Q: What does WC give for tetragonal LaAu4Sn3 in P4/mmm?
A: The DOS near E_F (about ±0.2 eV) is 0.429 states/eV per atom.

Q: What does PET-OMAD-S (machine-learned potential) give for orthorhombic ordered Cs0.25Rb0.25Li0.5Br in Imm2 (strained +3.6% in shear between [100] and [010])?
A: The strain-induced change in total energy is 0.687 meV/atom and the shear component of the stress tensor is 0.187 GPa.

Q: What does r2SCAN give for Cu2CdIn2Se5 in Cm (-1.6% biaxial strain in the (001) plane)?
A: The maximum first-shell In–neighbour separation r_max is 2.646 Å and the lattice strain perpendicular to the (001) planes is 1.995 %.

Task: estimate the r2SCAN result for rhombohedral Ba2AuSe2Br in R-3m.
Answer: formation energy per atom -1.72 eV per atom

Q: What does v2-sregTM give for NdVO3 in Pm-3m?
A: The DOS near E_F (about ±0.2 eV) is 1.452 states/eV per atom and the spin polarization around the Fermi energy is 91.20 %.

Q: What does HSE06 give for cubic perovskite potassium metaniobate (-0.5% uniaxial deformation along [001])?
A: The calculated direct gap E_g,dir is 3.562 eV, the 50th-percentile optical transition energy is 7.308 eV, the strain-induced change in total energy is 0.448 meV/atom and the uniaxial stress (tension positive) is -2.092 GPa.

Q: What does LDA give for trigonal PdNi3Au3In5 in P3m1?
A: The formation energy per atom is -0.12 eV per atom.

Q: What does r2SCAN+rVV10 give for trigonal HgGeS in P3m1?
A: The 50th-percentile optical transition energy is 3.288 eV.

Q: What does HISS+SOC give for monoclinic C7H5As in Pc?
A: The electron effective mass m* is 1.72 m₀.

Q: What does LDA give for tetragonal PdInSb4 in P4/mmm?
A: The DOS near E_F (about ±0.2 eV) is 0.449 states/eV per atom.

Q: What does OFR2 give for monoclinic Al2W2O7 in C2/m (under 2.5 GPa)?
A: The DOS near E_F (about ±0.4 eV) is 0.240 states/eV per atom.

Task: estimate the r2SCAN result for cubic Cs2AuRhF6 in Fm-3m (in the unit cell of Cs2AgRhF6).
Answer: photon energy at which the absorption coefficient reaches 10 μm⁻¹ 1.943 eV, R at 589 nm 25.71 %, 589 nm refractive index 2.664, k at 589 nm 0.958, 193 nm refractive index 1.861 and k at 193 nm 0.585

In the lab, KH2PO4 (Fdd2) shows a = 10.44, b = 10.53, c = 6.9 Å (diffraction, on the paper's own axes). In the lab, KH2PO4 (phase not stated) shows a density of 2.338 g/cm³ (tetragonal).
Q: What does HSE06 give for ferroelectric monobasic potassium phosphate?
A: The unit-cell edge length a is 10.60 Å, the b-axis lattice constant is 10.69 Å, the c is 7.019 Å, the ρ_calc is 2.272 g/cm3 and the mean distance to the closest neighbouring atom is 1.429 Å.

Q: What does PET-OMat-S (machine-learned potential) give for Cr3Al2C2 in Cmmm (remark: not the ground state)?
A: The lowest optical-branch frequency at the BZ center (negative for an imaginary mode) is -230.5 cm-1.

Task: estimate the vdW-DF3-opt1 result for Ta3Sn in Pm-3n.
Answer: DOS near E_F (about ±0.2 eV) 1.186 states/eV per atom

When Mn3Ga (cubic D0_3, Fm-3m) is measured, the saturation moment per atom is 0.133 μB (film, 300 K, on V-buffered MgO, possible atomic disorder).
Q: What does r2SCAN give for cubic Heusler Mn3Ga?
A: The magnetic moment is 0.95 Bohr magnetons per atom.